crystal  symmetry  system  method  remark  result  experiment
intermetallic Mg3Pt2Au  No. 123  neutral Au-site vacancy (VAu), simulation box of 54 atoms  r2SCAN meta-GGA  -  mean outward displacement of first-shell atoms from the defect site -0.020 Å; maximum host-atom displacement 0.027 Å  -
intermetallic HfPd6Ag  No. 123  Cu incorporated on the Ag sublattice (CuAg), 1 out of 4  r2SCAN meta-GGA  -  N(E) within ~0.4 eV of EF 0.745 states/eV per atom  -
intermetallic Ru3CuAl4  No. 47  neutral Cu-site vacancy (VCu), simulation box of 32 atoms  r2SCAN meta-GGA  doubtful: the result may have an error that comes from the set-up or the analysis  mean outward displacement of first-shell atoms from the defect site -0.015 Å  -
zinc molybdate  -  B atom occupying a Zn lattice site in a sheet, site fraction 1/6  GGA-PBEsol  doubtful: the cell isn't fully relaxed  substitutional energy -0.2 eV  -
yttrium copper arsenide YCu2As2  No. 164  neutral Y-site vacancy (VY), 30 atoms per supercell, pure elements as reference  MACE-MPA-0 (machine-learned potential)  -  formation enthalpy 4.8 eV  -
InAl4As3Sb2  No. 5  Si incorporated on the Al sublattice (SiAl) (next to 2 As and 2 Sb), 1 out of 12  HSE06 hybrid DFT  -  calculated largest eigenvalue gap in the neighborhood of the Fermi level 1.581 eV; calculated E_gap (HOMO-LUMO) 0.000 eV  -
magnesium lead fluoride Mg2PbF6  No. 162  (10-11) face, d_slab = 10.3 Å  DFT-LDA  doubtful: it includes the strain energy of another functional's geometry  specific surface energy 0.6 J m⁻²  -
potassium thallium oxide KTlO2  No. 166  (11-20) face, d_slab = 6.9 Å  LAK  doubtful: it includes the strain energy of another functional's geometry  specific surface energy 0.7 J m⁻²  -
Ge5Si  No. 4  Sn incorporated on the Ge sublattice (SnGe) (site 2 of 5), 1 out of 20  SCAN+rVV10  doubtful: it includes the strain energy of another functional's geometry  substitutional energy 0.5 eV  -
Gd3YO6  R-3  Ti substituting for Y (site 2 of 2), 1 in 4  GGA-PBEsol  -  net μ_spin per cell 83 Bohr magnetons; max. atomic spin moment ms 6.823 Bohr magnetons  -
Rb2Ti6O13  C2/m  neutral O interstitial, 42-atom cell, from the pure elements  r²SCAN+D3(BJ)  doubtful: it includes the strain energy of another functional's geometry  formation enthalpy 0.9 eV  -
intermetallic Ti3Ta2NbRu6  No. 139  neutral Ti-site vacancy (VTi) (site 1 of 2), 24 atoms per supercell, pure elements as reference  r²SCAN+SOC  doubtful: it includes the strain energy of another functional's geometry  formation enthalpy 1.8 eV  -
YScGa2N4  P2/m  neutral N vacancy (next to 3 Ga, 1 Sc and 2 Y), 32-atom cell, from the pure elements  MS-B86bl  doubtful: it includes the strain energy of another functional's geometry  formation enthalpy 2.6 eV  -
intermetallic Sr2Pb  No. 62  -  r2SCAN meta-GGA  -  cell length a 8.520 Å; lattice parameter b 5.430 Å; c lattice constant 10.15 Å; volumetric mass density 5.411 g cm⁻³; mean nearest-neighbor separation 3.401 Å; minimum nearest-neighbour distance 3.352 Å  a = 8.445, b = 5.391, c = 10.139 Å (diffraction, on the paper's own axes)
antifluorite Li2S  -  (110) face, d_slab = 12.0 Å  vdW-DF  -  valence band maximum below the vacuum level 5.4 eV  -
Ca5Ag4Zn  -  (101) film, about 7 Å thick ({510} on the underlying cubic axes)  HSE06 hybrid DFT  -  calculated energy gap 0.0 eV  -